We ran HSE on IK3Sb (C2/m) and found that its computed band gap E_g is 0.67 eV. When WSe2: monolayer WSe2 with 1 Au, 1 F and 2 W added, and 3 Se removed, structure fe1cbe is calculated with our DFT code (PBEsol), the energy referenced to the starting point is -4.59 eV. We ran our DFT code (PBEsol) on Al2O3: α-Al2O3 with 1 Al and 1 H added, in charge state +2, structure be9a86 and found that its energy referenced to the starting point is 1.08 eV. We ran r2SCAN+rVV10 on the copper mercury chloride CuHgCl3 (P21/m) and found that its calculated density is 5.12 g cm⁻³ and its cohesive energy per atom is 2.46 eV atom⁻¹. We ran r²SCAN on Br2Hg3Te2 (I213) and found that its V/N is 32.9 Å3/atom. Measurements on it find a volume of 31.01 Å³/atom (diffraction). We ran VASP (PBE) on ZB-SiC of thickness 10 µm with 1 × 10¹⁶ dopants per cm³ (remark: an upper limit) and found that its log10 tunnel current at BV is -20 A/cm². We ran r²SCAN on the barium strontium palladium oxide BaSr2PdO5 (Immm) and found that its equilibrium crystal shape (ECS) elongation is 1.08, its Wulff shape flatness is 1.28, its Wulff area fraction of the main facet family is 42 %, its average surface energy γ_avg of the Wulff particle is 0.97 J/m2, its energy of formation of a 5 nm nanocrystal is -2.129 eV atom⁻¹ and its sphericity of the Wulff shape is 0.92. We ran r²SCAN on the cesium potassium bismuth fluoride Cs2KBiF6 (R-3) and found that its net spin moment is 0.00 μB per atom. When AlP, doped with 10^17.23 cm⁻³ Be, grown at 650 °C with anion share 0.57 and 10^−1 bar of hydrogen, annealed at 550 °C is calculated with VASP (PBEsol with hybrid band edges), the log₁₀(p/cm⁻³) is 15.85, the common logarithm of the compensating charge per cubic centimetre is 16.89 and the thermodynamic supersaturation is -0.273 eV. We ran r2SCAN+rVV10 on Na3YBr6 (C2/m) and found that its formation energy from the elements is -1.93 eV atom⁻¹. We ran TASK on the barium yttrium vanadium oxide Ba2YVO6 (Fm-3m) and found that its computed TASK band gap indirectness (E_dir − E_g) is 0.05 eV. We ran VASP (HSE06) on ⅓ H + ⅓ I + ⅓ SiH3 on Si(111) at −2% strain and found that its ionisation energy is 4.99 eV and its EA is 4.05 eV. We ran r²SCAN on TlMo6S8 (R-3) and found that its net spin moment is 0.00 μB per atom. We ran GGA-PBE on a CsCl-type IrSc(110) slab and found that its E_vac − E_F is 4.13 eV. We ran r2SCAN+rVV10 on HgIn2S4 (Fd-3m) and found that its calculated density is 5.74 g cm⁻³, its decomposition energy (negative if stable) is -32 meV/atom and its cohesive energy per atom is 3.27 eV atom⁻¹. Experiment gives it a density of 5.79 g/cm³ (spinel). We ran r²SCAN on the cesium lithium yttrium oxide CsLiY2O4 (R3m) and found that its formation energy from the elements is -2.98 eV atom⁻¹. When Si: silicon with 1 Ge and 1 P added, and 3 Si removed, in charge state −2, structure 3212ea is calculated with our DFT code (PBEsol), the energy referenced to the starting point is -0.72 eV. We ran GGA-PBEsol on As-doped Cu (dilute limit, 500 °C) and found that its vacancy-impurity binding energy E_B is 0.336 eV, its barrier height of the exchange jump is 0.511 eV and its solute relaxation volume (ΔV_rel) is 4.65 Å³. When the (112) surface plane of Hf-V-Ga compound HfV2Ga4 (I4/mmm) is calculated with r²SCAN, the E_vac − E_F is 4.53 eV. When Ge4Mo3Si2 (Pmmn) is calculated with r²SCAN, the net spin moment is 0.00 μB per atom. When the Pt(111) surface under +2% strain at 140 °C and 100 Pa is calculated with our DFT code (PBE) (remark: counted from water less hydrogen), the O adsorbate energy is 1.04 eV. We ran r2SCAN+rVV10 on the (211) surface of B2 IrAl (Pm-3m) and found that its E_vac − E_F is 4.69 eV. When the Ba-Pd-Zn compound BaPdZn (P4/nmm) is calculated with r²SCAN, the V/N is 26.4 Å3/atom. When YCuSe2 (P3m1) is calculated with r²SCAN, the calculated density is 5.58 g cm⁻³, the decomposition energy (negative if stable) is 12 meV/atom and the cohesive energy per atom is 4.69 eV atom⁻¹. Measurements on YCuSe2 (trigonal, P-3) find a density of 5.57 g/cm³ (X-ray).